DFT results

[HSE06 hybrid DFT] NiCl2 [P63mc]: calculated largest spacing between adjacent energy levels near the Fermi level = 4.126 eV, calculated HOMO-LUMO gap = 4.126 eV, largest atomic spin magnetic moment = 1.675 Bohr magnetons [experiment: NiCl2 (R-3m): band gap = 4.7 eV (single crystal, 100 K, photoconductivity), ordered moment = 2.11 μB (for Ni)]
[rev-vdW-DF2] TiMoSe₂Te₂ [P3m1], S replacing Se (S(Se)) (site 4 of 4), 1/12 substitution: D(E) averaged from about 0.4 eV below to about 0.4 eV above E_F = 0.504 states/eV per atom
[r2SCAN meta-GGA] InSbTe₂, As replacing Te (As(Te)) (5-fold site) in a sheet, 1/16 substitution: electron work function = 4.00 eV
[PBEsol+D3(BJ)] CdGeN₂ (110) [I4̄2d], 6.9 Å thick layer: calculated band-gap energy = 0.92 eV
[r2SCAN meta-GGA] NbPt [Pmma], (100) surface, 4.6 Å film: D(E) averaged from about 0.2 eV below to about 0.2 eV above E_F = 1.321 states/eV per atom
[DFT (PBEsol)] Y₂ZrIr₃ (101̄0) [P6₃/mmc], 14.6 Å thick layer: surface energy per unit area = 1.95 J m-2
[optPBE-vdW] double perovskite La₂NiTiO₆ (010), 5.5 Å thick layer: E_vac − E_CBM = 4.03 eV
[DFT (PBEsol)] IrN2 [P21/c], S substituting for N (site 1 of 2), 1 in 32: substitution energy = 0.72 eV
[r2SCAN meta-GGA] Nb₃Au₂ [I4/mmm], Co replacing Au (Co(Au)), with 25% cobalt: D(E) averaged from about 0.4 eV below to about 0.4 eV above E_F = 0.834 states/eV per atom
[SOGGA] Cd₃ZnTe₄ [Pmc2₁] (remark: doubtful: it includes the strain energy of another functional's geometry): formation energy from the elements = -0.31 eV/atom
[MACE-MPA-0 (machine-learned potential)] MgLa₂FeSe₅S [P1]: bulk modulus K = 39 GPa
[HSE06 hybrid DFT] Sr₂Sb₂O₂S₃ [C2/m]: calculated largest spacing between adjacent energy levels near the Fermi level = 1.647 eV, calculated HOMO-LUMO gap = 1.647 eV [experiment: Sr2Sb2O2S3 (P21/c): band gap = 2.44 eV (powder, diffuse reflectance)]
[optPBE-vdW] NbNiTe5 [P21/m], Zn substituting for Ni, 1 in 4: D(E) averaged from about 0.4 eV below to about 0.4 eV above E_F = 0.363 states/eV per atom
[r2SCAN meta-GGA] Ir5Rh4 [Immm], (010) surface, 8.1 Å film: mean distance to the closest neighbouring atom = 2.588 Å, film thickness measured between the outermost atomic centers = 6.490 Å, shortest interatomic distance = 2.562 Å
[HSE06 hybrid DFT] Ti₂Ni₂Zn₃ (101̄1) [R3̄m], 10.7 Å thick layer: calculated band-gap energy = 0.00 eV
[r2SCAN+SOC] TiSnPtS₆ [Cm]: calculated band-gap energy = 1.08 eV
[HLE17] CsAcS₂ (112̄0) [R3̄m], 6.6 Å thick layer: ionization energy = 4.60 eV
[r2SCAN meta-GGA] Sr4Pt3Ga [Pmm2], neutral Ga-on-Pt antisite (next to 2 Ga), 32-atom cell: displacement d_max of the most displaced host atom = 0.074 Å
[N12-SX] In8P5As3 [Cm], Ga substituting for In (site 4 of 6), 6.25% Ga: calculated largest spacing between adjacent energy levels near the Fermi level = 1.155 eV, calculated HOMO-LUMO gap = 1.155 eV
[r2SCAN meta-GGA] TaNb₂VN₄ [P6̄m2], Cr replacing vanadium (Cr(V)), 1/4 substitution: cell parameter a = 2.903 Å, lattice parameter c = 11.26 Å, doped-site bond distance d_avg, averaged over the 6 nearest neighbours = 2.112 Å, per-atom volume change ΔV/V_0 = -0.297 %
[DFT (PBEsol)] RuCuAl₃ (110) [I4mm], 8.8 Å thick layer: surface energy per unit area = 1.44 J m-2
[PBEsol+DMFT] Sr₃Cu₂Fe₂As₄ [P3̄m1], neutral Fe-on-Cu antisite defect (Fe(Cu)), 33-site supercell: max. long-lived d moment (PM state) = 2.634 Bohr magnetons, largest instantaneous d-electron local moment = 2.811 Bohr magnetons
[DFT (PBEsol)] KSrBi [P6₃/mmc]: arithmetic mean of the Voigt and Reuss shear moduli = 15.52 GPa, Young's modulus E in the Hill approximation = 38.28 GPa, elastic constant C11 = 46.24 GPa, elastic constant C12 = 19.88 GPa, elastic constant C13 = 11.70 GPa, elastic constant C33 = 38.90 GPa
[r2SCAN meta-GGA] YCuAl [P6̄2m]: D(E) averaged from about 0.4 eV below to about 0.4 eV above E_F = 0.492 states/eV per atom